DFT results

At the LAK level, alpha-quartz silica (under biaxial strain of +1% in the (0001) plane) shows an average volume per atom of 13 Å3/atom. As measured, unstrained SiO2 (P3221) has a volume of 12.54 Å³/atom (diffraction). At the DFT-PBE level, iron (Fe) in I4/mmm (+2.4% (001) biaxial strain, out-of-plane dimension fixed) shows a nearest-neighbor distance averaged over all atoms of 2.475 Å, a minimum distance from Fe to its nearest neighbors of 2.475 Å and a distance from iron to the furthest atom in its first coordination sphere of 2.541 Å.